Computed values

* Au2Cu3InSn6 (space group R-3), neutral In-on-Au antisite, 24-atom cell: rev-vdW-DF2 D(E) averaged from about 0.4 eV below to about 0.4 eV above EF 0.390 states/eV per atom
* ScPtZn (space group P31m, no. 157), neutral C interstitial defect, 27-atom supercell, elemental reference states: r2SCAN+D3(BJ) defect formation energy 1.6 eV
* Hf5Co4Zn (space group P4/mmm, no. 123): HISS calculated band-gap energy 0.0 eV
* AuAl (space group Pnma), Ga substituting for Au, 6.25% Ga: DFT-r2SCAN (remark: doubtful: the cells may differ in a second way, such as a distortion that only some of them made, so their differences needn't come from the stated change) D(E) averaged from about 0.4 eV below to about 0.4 eV above EF 0.206 states/eV per atom
* HfVS2Se2 (space group Pm): vdW-DF2 (remark: doubtful: it includes the strain energy of another functional's geometry) formation energy per atom -1.1 eV per atom
* YRh2Sn(100) slab (space group I4/mmm, no. 139), slab thickness = 6.7 Å: DFT (LDA) (remark: doubtful) D(E) averaged from about 0.2 eV below to about 0.2 eV above EF 0.646 states/eV per atom
* Fe3Co4(101) slab (space group I4/mmm, no. 139), slab thickness = 8.3 Å: DFT-PBEsol surface energy 3.0 J/m²
* MgRh4Ge6 (space group I-42m, no. 121), neutral Rh-site vacancy, 33-site supercell: DFT-PBEsol D(E) averaged from about 0.4 eV below to about 0.4 eV above EF 0.296 states/eV per atom
* Mg5Ga2 (space group C2/c): DFT-r2SCAN D(E) averaged from about 0.4 eV below to about 0.4 eV above EF 0.309 states/eV per atom
* Li2BaCaP2 (space group P-3m1), (11-20) surface, 11.0 Å film: sX-LDA electron affinity χ 2.4 eV
* WTe2 (space group P-6m2), sheet, 1 layer: GAM ionisation energy 4.5 eV
* HfPtNiZn (space group I-4m2): DFT-r2SCAN D(E) averaged from about 0.2 eV below to about 0.2 eV above EF 0.355 states/eV per atom, avg. Fermi velocity vF 2.749 10⁵ m/s
* Rh3Bi2S2 (space group I213, no. 199), S-site Se, 1 of 8 replaced: optB88-vdW (remark: doubtful: it includes the strain energy of another functional's geometry) substitution energy E_sub 0.5 eV
* ordered Ge1.5Si1.5N4 (space group Cc, no. 9), neutral Ge-site vacancy (site 1 of 3), 28-atom supercell, elemental reference states: DFT-r2SCAN defect formation energy 7.7 eV
* Ti5NbC2N4 (space group P3m1, no. 156), neutral N-site vacancy (site 1 of 4), 48-atom supercell, elemental reference states: DFT-HSE06 (remark: doubtful: it includes the strain energy of another functional's geometry) defect formation energy 1.9 eV
* KAlSeS (space group C2, no. 5): AM05 calculated band-gap energy 3.1 eV
* SrY2F8(001) slab (space group C2, no. 5), slab thickness = 5.1 Å: HSE12 calculated band-gap energy 9.1 eV
* BaSr2FeO5 (space group Immm, no. 71): DFT-PBEsol magnetic moment per atom 0.3 μ_B/atom
* Ir6InAl (space group P4/mmm), neutral In vacancy, 32-atom cell: DFT-r2SCAN mean outward displacement of first-shell atoms from the defect site -0.099 Å, maximum change in position of a host atom 0.130 Å
* AlGaBi2S4 (space group C2/m): DFT-PBEsol D(E) averaged from about 0.4 eV below to about 0.4 eV above EF 0.117 states/eV per atom, mixing enthalpy with respect to C2/c AlBiS2 and C2/c GaBiS2 1.421 meV per atom
* Y2CoAg (space group P4/mmm, no. 123): PBEsol+DMFT long-time d-shell moment in the paramagnet (maximum over sites) 0.501 μB, largest instantaneous d-electron local moment 1.504 μB
* HfSe3 (space group P21/m, no. 11): r2SCAN+rVV10 cell parameter a 5.405 Å, lattice parameter b 3.726 Å, length of lattice vector c 9.464 Å [expt.: a = 5.379 Å (295 K, powder X-ray diffraction, on the paper's own axes)]
* stannite Cu2ZnGeS4 (space group I-42m), Sn substituting for S, 25% Sn: BEEF-vdW calculated highest occupied to lowest unoccupied eigenvalue gap 0.000 eV
* NaH3O2 (space group Pbca), sheet, 2 layers: CHGNet 0.3.0+D3(BJ) (machine-learned potential) energy of cleavage 0.4 J/m²